First-principles data

At the LAK level, B2 MoW (Pm-3m) shows an electronic DOS in a window of about ±0.4 eV centered on the Fermi energy of 0.444 states/eV per atom.
At the PBEsol level, W (Im-3m) shows an electronic DOS in a window of about ±0.4 eV centered on the Fermi energy of 0.493 states/eV per atom, a polycrystalline shear modulus in the Voigt-Reuss-Hill approximation of 156.9 GPa, an isotropic Young's modulus in the Voigt–Reuss–Hill (VRH) scheme of 405.6 GPa, a C11 of 547.6 GPa, a C12 of 215.7 GPa and a C44 of 151.1 GPa. In experiments on W (Im-3m), the shear modulus is 150 GPa (soft), the Young's modulus is 405 GPa (293 K), the C11 is 512.6 GPa (single crystal, 293 K, ultrasonic), the C12 is 201 GPa (single crystal) and the C44 is 151 GPa (bcc, single crystal, 298 K).
According to r2SCAN, HfNbC₂ (P4/mmm) (superlattice with a 1 + 1 repeat) (remark: doubtful) has an electronic DOS in a window of about ±0.4 eV centered on the Fermi energy of 0.277 states/eV per atom.
At the PBEsol level, B2 ruthenium aluminide (Pm3̄m) shows an electronic DOS in a window of about ±0.4 eV centered on the Fermi energy of 0.729 states/eV per atom, a polycrystalline shear modulus in the Voigt-Reuss-Hill approximation of 116.3 GPa, an isotropic Young's modulus in the Voigt–Reuss–Hill (VRH) scheme of 296.9 GPa, a C11 of 342.2 GPa, a C12 of 160.5 GPa and a C44 of 137.2 GPa. When it is measured, the shear modulus is 106 GPa (polycrystal, experimental column of Table 8) and the Young's modulus is 267 GPa (B2).